Within r²SCAN, bismuth copper selenium oxide [P4/nmm, #129] is found to have a longitudinal sound velocity of 3.84 km/s, a speed of sound (shear) of 1.93 km/s and a Debye temperature of 246 K. Measurements on BiCuOSe (P4/nmm) find a longitudinal speed of sound of 3290 m/s, a transverse speed of sound of 1900 m/s (298 K) and a Debye temperature of 243 K (298 K, from elastic constants).
hcp scandium was studied in r2SCAN+rVV10, where its longitudinal sound velocity equals 5.99 km/s, its speed of sound (shear) equals 3.54 km/s and its Debye temperature equals 399 K. Experimentally, it has a longitudinal speed of sound of 5.57 km/s (polycrystal, transducer transit time), a transverse speed of sound of 3.07 km/s and a Debye temperature of 360 K (hcp).
tetragonal thallium monoselenide was studied in vdW-DF2, where its longitudinal sound velocity equals 2.12 km/s, its speed of sound (shear) equals 1.09 km/s and its Debye temperature equals 111 K. Experimentally, it has a Debye temperature of 180 K (tetragonal).
Ba4Cu3Ge20 [Pm-3n] was studied in r2SCAN+D4, where its longitudinal sound velocity equals 4.31 km/s, its speed of sound (shear) equals 2.37 km/s and its Debye temperature equals 278 K. As measured, Ba4Cu3Ge20 (Pm-3n) has a Debye temperature of 283 K (clathrate, X-ray powder diffraction).
Within r2SCAN+D4, chalcopyrite cadmium germanium diarsenide [I-42d, #122] is found to have a longitudinal sound velocity of 4.35 km/s, a speed of sound (shear) of 2.37 km/s and a Debye temperature of 267 K. Experimentally, CdGeAs2 (I-42d) has a longitudinal speed of sound of 3.78 km/s and a Debye temperature of 240.9 K (chalcopyrite, calorimetric, extrapolated to 0 K).
chromium aluminium carbide MAX phase was studied in revPBE, where its longitudinal sound velocity equals 8.02 km/s, its speed of sound (shear) equals 4.92 km/s and its Debye temperature equals 720 K. In experiments on it, the longitudinal speed of sound is 7550 m/s, or 7.55 km/s (211 MAX phase), the transverse speed of sound is 4.45 km/s (polycrystal, ultrasonic speeds of sound) and the Debye temperature is 644 K (211 MAX phase, from elastic constants).
Nd3Ni13B2 [P6/mmm] was studied in GGA-PBEsol, where its longitudinal sound velocity equals 5.56 km/s, its speed of sound (shear) equals 2.98 km/s and its Debye temperature equals 423 K. Measurements on it find a Debye temperature of 285.9 K (calorimetric).
Within vdW-DF3-opt2, hcp dysprosium is found to have a longitudinal sound velocity of 2.95 km/s, a speed of sound (shear) of 1.70 km/s and a Debye temperature of 180 K. As measured, it has a longitudinal speed of sound of 2.96 km/s (298 K), a transverse speed of sound of 1720 m/s, or 1.72 km/s and a Debye temperature of 183 K (single crystal, from elastic constants, sound velocity).
Within BLYP, EuAuSb [P63/mmc, #194] is found to have a longitudinal sound velocity of 2.69 km/s, a speed of sound (shear) of 1.39 km/s and a Debye temperature of 148 K.
Within rVV10, chalcopyrite zinc tin diarsenide is found to have a longitudinal sound velocity of 4.17 km/s, a speed of sound (shear) of 2.35 km/s and a Debye temperature of 258 K. As measured, it has a transverse speed of sound of 2.49 km/s and a Debye temperature of 271 K (chalcopyrite, calorimetric, 0 K value, low-temperature specific heat).
thiospinel CuV2S4 was studied in PBE+D3, where its longitudinal sound velocity equals 5.86 km/s, its speed of sound (shear) equals 2.81 km/s and its Debye temperature equals 371 K.
Within GGA-PBE, Y3Fe5O12 garnet is found to have a longitudinal sound velocity of 6.75 km/s, a speed of sound (shear) of 3.58 km/s and a Debye temperature of 520 K. When it is measured, the longitudinal speed of sound is 7.29 km/s (garnet, 293 K), the transverse speed of sound is 3.886 km/s (garnet, cubic, 293 K, Hill average of single-crystal constants, ultrasonic pulse) and the Debye temperature is 385 K (garnet, powder, Fe at octahedral 16a site, from recoil-free fraction, Mössbauer absorption area).